Calculations on neutral Al on the Zn site in AlBaZn2 (space group R-3m) (32-atom simulation cell, with respect to the elemental phases) with MACE-MPA-0 (machine-learned potential) yield a formation energy E_f of 0.11 eV.
With SevenNet-0 (machine-learned potential), we obtain for Co2Ni2InSnSb2 (space group Pmm2) an arithmetic mean of the Voigt and Reuss shear moduli of 33.73 GPa, a Hill Young's modulus EH of 92.47 GPa, a Γ-point frequency of the computational cell's topmost phonon branch of 210.5 cm^-1, an energy of mixing ΔE_mix (reference states: CoNiInSb and CoNiSnSb, both in space group Pmma) of -1.491 meV/atom, an isotropic Poisson ratio (VRH) of 0.371 and a longitudinal sound speed in the polycrystalline material of 4.385 km s⁻¹.
Calculations on Au incorporated on the Pt sublattice in PtZn7 (space group Fm-3m) (1 out of 4) with optB88-vdW yield an electronic density of states near the Fermi level (within about 0.4 eV) of 0.289 states/eV per atom.
Calculations on a neutral Y vacancy in LaYAuSi3 (space group Fmmm) (24-atom cell, from the pure elements) with r²SCAN yield a formation energy E_f of 3.81 eV.
Calculations on CHfNNb (space group P4mm) with HSE yield an electronic density of states near the Fermi level (within about 0.4 eV) of 0.281 states/eV per atom.
Calculations on AlLiO6Si2 (space group C222) with rigid-ion Morse (force field) yield a cell volume per atom of 13.0 Å³ per atom. When AlLiO6Si2 (C2/c) is measured, the volume is 9.72 Å³/atom (diffraction).
Calculations on CdMg2S6Zn3 (space group P31m) with LDA (remark: doubtful: it includes the strain energy of another functional's geometry) yield an energy of mixing ΔE_mix (reference states: MgZnS2 and CdZnS2, both in space group P3m1) of -1.781 meV/atom.
With r²SCAN, we obtain for a neutral Al interstitial in MgAl4O7 (space group C2/c) (48-atom cell) a net μ_spin per cell of 1 μ_B and a largest on-site spin moment of 0.091 μ_B.
Calculations on Ca incorporated on the Sr sublattice in AlHfO6Sr2 (space group Fm-3m) (1 out of 8) with r²SCAN yield a substitution energy E_sub of 0.41 eV.
With HSE, we obtain for Sn incorporated on the Al sublattice in AlBeLa3S7 (space group P6_3) (1 out of 4) a length of lattice vector a of 10.17 angstrom, a lattice parameter c of 6.077 angstrom, an avg. dopant–NN distance (6 neighbors) of 2.628 angstrom and a lattice volume change on a per-atom basis of 1.466 %.
Calculations on Li incorporated on the Pd sublattice in PdRh7 (space group Fm-3m) (1 out of 4) with r²SCAN yield an electronic density of states near the Fermi level (within about 0.4 eV) of 1.389 states/eV per atom.
Calculations on neutral Sb on the Au site (next to 5 In and 3 Sb) in Au4In3Sb2Sn3 (space group Cm) (36-atom simulation cell, with respect to the elemental phases) with r²SCAN yield a formation energy E_f of 1.38 eV.
Calculations on the (100) face of Ca4PbTe5 (space group I4/mmm) (9.0-Å-thick slab) with HSE yield an electron affinity of 3.08 eV.
With r²SCAN+SOC, we obtain for Nb incorporated on the Hf sublattice in HfK2O6Po (space group Fm-3m) (1 out of 4) a substitution energy E_sub of 1.27 eV.
Calculations on Sb2Sc2YZr (space group I4mm) with MACE-MPA-0 (machine-learned potential) yield a wavenumber of the lowest-lying optical phonon at the Brillouin zone centre (negative if imaginary) of 70.97 cm^-1.
Calculations on the (11-20) face of IrPtTe6 (space group R-3) (13.1-Å-thick slab) with GGA-PBEsol yield a surface energy σ of 0.67 J/m2.
Calculations on the (100) face of Ga2LaPdRh (space group P4/nmm) (4.3-Å-thick slab) with r²SCAN+SOC yield an E_vac − EF of 2.71 eV.
Calculations on Co5Pd4Ni3 (space group Cm) with r²SCAN yield an electronic density of states near the Fermi level (within about 0.4 eV) of 0.967 states/eV per atom, a spin polarisation near the Fermi level of -73.28 % and a largest on-site spin moment of 2.036 μ_B.
With HSE12, we obtain for AgScSe4Zr (space group Imma) a calculated largest energy gap near the Fermi level of 1.317 eV and a calculated energy gap between occupied and unoccupied states of 1.317 eV.
With HSE, we obtain for the (010) face of Sc3Si (space group Pnma) (12.6-Å-thick slab) an electronic density of states near the Fermi level (within about 0.2 eV) of 0.737 states/eV per atom.
Calculations on the (110) face of Ba5Bi2O2 (space group C2/m) (10.3-Å-thick slab) with MS0 yield an ionisation energy of 3.24 eV.
With r²SCAN+SOC, we obtain for a neutral interstitial H atom in Au2BaGa2 (space group I4/mmm) (25-atom simulation cell, with respect to the elemental phases) (remark: doubtful: it includes the strain energy of another functional's geometry) a formation energy E_f of -0.11 eV.
Calculations on AlAuHf (space group P-6m2) with HSE yield an electronic density of states near the Fermi level (within about 0.2 eV) of 0.337 states/eV per atom and an average Fermi velocity of 7.145 10⁵ m/s.
With WC, we obtain for Al2Au4Mn (space group I4/mmm) an electronic density of states near the Fermi level (within about 0.4 eV) of 0.412 states/eV per atom and a largest on-site spin moment of 3.490 μ_B.
Calculations on the (110) face of BrHIn (space group C2/m) (12.7-Å-thick slab) with GGA-PBEsol yield a slab thickness d between the centres of the outermost atoms of 10.93 angstrom and a min. internuclear distance of 0.765 angstrom.
With LDA+U, we obtain for N incorporated on the O sublattice (site 1 of 2) in FFeO4S (space group C2/c) (1 out of 16) (remark: not the ground state) a net μ_spin per cell of 19 μ_B and a largest on-site spin moment of 4.229 μ_B.
With r²SCAN, we obtain for the (11-20) face of Ru4Ti3Zn (space group R-3m) (6.4-Å-thick slab) a calculated E_gap of 0.00 eV.
With HSE, we obtain for ordered CaMg5Al0.5Ga1.5 (space group C2) a cell volume per atom of 23.5 Å³ per atom.
With GGA-PBEsol, we obtain for the (10-10) face of Al2Pt3Sc (space group P6_3/mmc) (3.7-Å-thick slab) an electronic density of states near the Fermi level (within about 0.2 eV) of 0.584 states/eV per atom.
Calculations on the (110) face of zinc selenide (space group P4_2/mnm) (12.1-Å-thick slab) with r²SCAN (remark: doubtful: the cell's symmetry or starting geometry may have kept it from a lower structure) yield a surface energy σ of 1.24 J/m2. When ZnSe (F-43m) is measured, the surface energy is 0.6 J/m² ((110) face, fracture energy, fracture experiments).
With SOGGA, we obtain for the (010) face of AgAlCu (space group P2_1/m) (11.0-Å-thick slab) a calculated E_gap of 0.00 eV.
With RS-DDH, we obtain for I6K2ScTl (space group R3) a calculated largest energy gap near the Fermi level of 4.347 eV and a calculated energy gap between occupied and unoccupied states of 4.347 eV.